Computed values

crystal & space group & case & experimental value & theory & result \\
\hline
LiTe & Cmcm & - & - & r2SCAN+rVV10, for the best-conducting or the mean polarisation & interband onset energy (interband ε₂ = 1, best-conducting or average polarisation) 0.83 eV; lowest plasmon energy ħω_p (highest-conductivity or averaged polarization) 3.75 eV \\
CuRhBr4 & P2/m & - & - & r2SCAN+rVV10 & formation energy -0.43 eV per atom \\
ThPo & Pm-3m & - & - & r2SCAN+rVV10 & magnetic moment 0.00 μB per atom \\
Ga₃Al₂SiSb₄ & P1 & - & - & r2SCAN & magnetic moment 0.00 μB per atom \\
rocksalt lithium fluoride & - & - & electronic permittivity = 1.92 & r2SCAN & ε_∞ 2.00 \\
LiPdCuSi & F-43m & - & - & r2SCAN with the coupling to phonons & r2SCAN Sommerfeld coefficient 4.12 mJ/(mol K²) \\
K₃RhCl₆ & P2₁/c & - & - & r2SCAN+rVV10 & mean atomic volume 26.8 Å³ per atom \\
Sr2La4Ti5O18 & R-3 & - & - & r2SCAN & formation energy -3.58 eV per atom \\
TlBa2TeO6 & C2/m & - & - & r2SCAN & transparency bandwidth above the lowest plasmon energy 0.76 eV; width of the photon-energy range with indefinite permittivity 0.00 eV; C* 11; perceptual lightness L* 48; a* (redness/greenness) -2; b* component in CIE L*a*b* color space 10 \\
Ba₂SrWO₆ & P2₁/c & - & - & r2SCAN & mean atomic volume 15.8 Å³ per atom \\
La₆YTh & Fm-3m & - & - & isotropic Eliashberg theory in PBEsol & superconducting transition temperature from isotropic Eliashberg theory 10.6 K \\
Tb₂Mo₂C₃ & C2/m & - & - & PBEsol, at 300 K with vibrations & mean atomic volume at T = 300 K from the PBEsol functional with lattice vibrations 14.67 Å³ per atom \\
Hf5H3 & R-3m & - & - & r2SCAN & mean atomic volume 14.8 Å³ per atom \\
Ni₆HgIn₅ & Pmmm & - & - & r2SCAN+rVV10 & magnetic moment 0.00 μB per atom \\
ScTe (scandium monotelluride) & P6₃/mmc & wavelength: 800, thickness: 10 & - & r2SCAN & b* component in CIE L*a*b* color space 2; C* 20; planar-surface α_s 50 %; VLT of a 10 nm film 70 %; width of the photon-energy range with indefinite permittivity 0.00 eV \\
Cu3Au-type TiPt₃ & - & - & - & r2SCAN, quasi-harmonic to first order & mean linear thermal expansion coefficient at 300 K from r2SCAN 9.3 10⁻⁶/K; average linear thermal expansion coefficient from 300 to 1000 K calculated with r2SCAN 9.6 10⁻⁶/K; average Grüneisen parameter at 300 K (r2SCAN) 2.68; constant-volume thermal pressure coefficient at 300 K from the r2SCAN functional 7.14 MPa/K \\
Y4N2S3 & C2/m & - & - & HSE06 & theoretical E_g 2.30 eV \\
Ba2ZrTiO6 & Fm-3m & - & - & the Bethe-Salpeter equation (on r2SCAN's bands) & Bethe-Salpeter binding energy E_b of the first singlet exciton 0.523 eV; energy of the first bright exciton relative to the lowest singlet exciton 397 meV; total oscillator strength of the lowest bright exciton 2.30 per nm³; energy of the lowest singlet exciton relative to the lowest triplet 49.9 meV \\
C14 Laves phase ScTc2 & P63/mmc & - & superconducting temperature = 10.9 K & anisotropic Eliashberg theory in PBEsol & superconducting critical temperature T_c (anisotropic Migdal–Eliashberg) 19.7 K \\
La2MgO4 & Cmce & - & - & r2SCAN & total (electronic + ionic) dielectric constant 35.0 \\
SnBrF & P4/nmm & - & - & an independent-particle absorption spectrum (r2SCAN, shifted to HSE06's gap) & birefringence at a wavelength of 589 nm 0.351; refractive index n (λ = 589 nm) 2.42; theoretical absorption onset offset E_onset − E_g 1.21 eV \\
BiThTe & Cmcm & - & - & r2SCAN+rVV10 & magnetic moment 0.00 μB per atom \\
cubic K2SnBr6 & Fm-3m & - & - & r2SCAN & mean atomic volume 33.5 Å³ per atom \\
CdAl₂SiAs₄ & I-42m & - & - & r2SCAN+rVV10 & total (electronic + ionic) dielectric constant 11.6 \\